{"formula": "Mg2SnSiN4", "sg": "I-4", "case": "(100) surface, 9.5 Å film", "xc": "PBEsol", "remark": "doubtful: the gap is so narrow that the bands may be crossed or inverted", "calculated direct gap E_g,dir [eV]": 0.026}
{"formula": "B2 NiAl", "sg": "Pm-3m", "case": "(110) surface, 18.2 Å film", "xc": "PBEsol", "surface formation energy [J m-2]": 1.84}
{"formula": "AgAl", "sg": "P-3m1", "case": "(10-10) surface, 7.7 Å film", "xc": "PBE", "surface formation energy [J m-2]": 0.61}
{"formula": "B6NP5", "case": "sheet", "xc": "PBE", "CBM depth below vacuum [eV]": 3.91}
{"formula": "lautite (CuAsS)", "sg": "Pnma", "case": "P substituting for S, 1 in 8", "xc": "LDA", "remark": "doubtful: it includes the strain energy of another functional's geometry", "substitution energy E_sub [eV]": 0.81}
{"formula": "zinc-blende AlP", "sg": "F-43m", "xc": "PET-OMat-S (machine-learned potential)", "atomic volume [Å3/atom]": 20.9}
{"formula": "double perovskite La2MgO6Ti", "case": "(010) face, 8.4 Å thick", "xc": "PBEsol", "IP [eV]": 5.88}
{"formula": "In2GaAs3", "sg": "P3m1", "case": "(11-20) surface, 4.3 Å film", "xc": "HSE06", "calculated direct gap E_g,dir [eV]": 2.311}
{"formula": "defect chalcopyrite CdGa2S4", "sg": "I-4", "case": "neutral Ga vacancy (site 2 of 2), 35-atom cell, from the pure elements", "xc": "PET-OMat-S (machine-learned potential)", "formation energy [eV]": 5.46}
{"formula": "ThCr2Si2-type Co2P2Sr", "case": "(101) face, 7.1 Å thick", "xc": "PBE", "net spin moment [μ_B/atom]": 0.00}
{"formula": "CeSn3", "case": "(111) film, thickness ~8 Å, La replacing the outermost Ce atoms", "xc": "LDA", "net spin moment [μ_B/atom]": 0.08}
{"formula": "Ca3S2Se", "sg": "P-6m2", "case": "(11-20) face, 6.0 Å thick", "xc": "LDA", "IP [eV]": 4.58}
{"formula": "CaO", "sg": "I4/mmm", "case": "under +3% of biaxial strain in the (001) plane", "measured": "unstrained CaO (Fm-3m): band gap 6.9 eV (direct, optical)", "xc": "vdW-DF-C09", "calculated largest E_g near the Fermi energy [eV]": 3.441, "calculated E_gap (HOMO-LUMO) [eV]": 3.441}
{"formula": "CHfN3Zr3", "sg": "P3m1", "case": "substitutional F on the C site, 1 in every 4 substituted", "xc": "PET-MAD-S 1.6 (machine-learned potential)", "substitution energy E_sub [eV]": -3.03}
{"formula": "Cu2Pt", "sg": "Immm", "case": "substitutional Ni on the Pt site, with 20% nickel", "xc": "PBE", "a [Å]": 2.677, "lattice parameter b [Å]": 3.673, "lattice constant c [Å]": 7.891, "doped-site bond distance d_avg, averaged over the 12 nearest neighbours [Å]": 2.597, "change in average atomic volume [%]": -2.561}
{"formula": "GeMoSi5W2", "sg": "Cm", "case": "neutral Si vacancy (next to 1 Ge, 1 Mo, 4 Si and 4 W), 27-atom cell, chemical potentials of the pure elements", "xc": "PET-OMat-S (machine-learned potential)", "formation energy [eV]": 2.12}
{"formula": "Si2Tc2Th", "sg": "I4/mmm", "case": "neutral Tc vacancy, 25-atom supercell, +1.6% in-plane biaxial strain, (001)-oriented in the ordered crystal's frame, pure-element reservoirs", "xc": "PBEsol", "formation energy [eV]": 1.84}
{"formula": "BiO6PbTi2", "sg": "R3", "case": "sheet, 2 layers thick", "xc": "LDA", "remark": "doubtful", "vacuum work function [eV]": 3.10}
{"formula": "NiO", "sg": "Fm-3m", "measured": "ordered moment 1.9 μB (rhombohedrally distorted rocksalt, antiferromagnetic, for Ni, 7.7 K, neutron powder diffraction)", "xc": "LDA", "average DOS within approximately ±0.4 eV of the Fermi level [states/eV per atom]": 1.119, "largest atomic spin magnetic moment [μB]": 0.000}
{"formula": "orthorhombic perovskite BaO3Ti", "case": "substitutional Ni on the Ti site, 16.7% Ni doping, +1% biaxial strain in the (001) plane", "measured": "undoped BaO3Ti (tetragonal, P4mm): band gap 3.3 eV", "xc": "HSE06", "remark": "doubtful", "calculated largest E_g near the Fermi energy [eV]": 1.573}
{"formula": "AuCu", "case": "(110) film, ≈10-Å-thick layer", "xc": "PBE", "remark": "doubtful", "thickness between the outermost atoms [Å]": 8.172}
{"formula": "O8Si3Sn", "sg": "C2/m", "xc": "SevenNet-l3i5 (machine-learned potential)", "formation energy per atom [eV/atom]": -2.27}
{"formula": "D019 MoCo3", "sg": "P63/mmc", "xc": "PBE", "net spin moment [μ_B/atom]": 0.23}
{"formula": "B12Sc", "sg": "Fm-3m", "case": "(001) face, 11.1 Å thick", "xc": "PW91", "average DOS within approximately ±0.2 eV of the Fermi level [states/eV per atom]": 0.158}
{"formula": "Bi2S3Sb2Se2Te", "sg": "Pm", "xc": "r²SCAN+D3(BJ)", "average distance from Te to its 3 nearest neighbors [Å]": 2.987, "average distance from Se to its 3 nearest neighbors [Å]": 2.797}
{"formula": "wurtzite SZn", "case": "substitutional Au on the Zn site, with 5.56% gold", "xc": "PBEsol", "remark": "doubtful: the moment doesn't fit the electron count, so bands are partly filled on this k-mesh", "net magnetic moment of the simulation cell (spin only) [μB]": 0.806, "largest atomic spin magnetic moment [μB]": 0.184}
{"formula": "As2Ga5P2Sb", "sg": "Imm2", "case": "(100) face, 6.0 Å thick", "xc": "PBEsol", "surface formation energy [J m-2]": 0.74}
{"formula": "Ir3Rh", "sg": "I4/mmm", "case": "(100) face, 5.7 Å thick", "xc": "PBE", "remark": "doubtful: it includes the strain energy of another functional's geometry", "surface formation energy [J m-2]": 2.73}
{"formula": "Cd5Se2Te3", "sg": "Cm", "case": "(010) face, 9.1 Å thick", "xc": "PBE", "average nearest-neighbour interatomic distance [Å]": 2.699, "z_max − z_min of the slab's atomic positions [Å]": 7.525, "shortest interatomic distance [Å]": 2.626}
{"formula": "IrPt7", "sg": "Cmmm", "case": "neutral Pt vacancy (site 2 of 3), 32-atom cell", "xc": "PBEsol", "mean outward NN displacement Δr around the defect [Å]": -0.053, "maximum atomic displacement in the host lattice [Å]": 0.098}
{"formula": "BaO4RuSr", "sg": "I4mm", "case": "(100) face, 7.8 Å thick", "xc": "PBEsol", "vacuum work function [eV]": 2.85}
{"formula": "Ga3InPSb3", "sg": "Pm", "xc": "MACE-MPA-0 (machine-learned potential)", "bulk modulus B [GPa]": 49}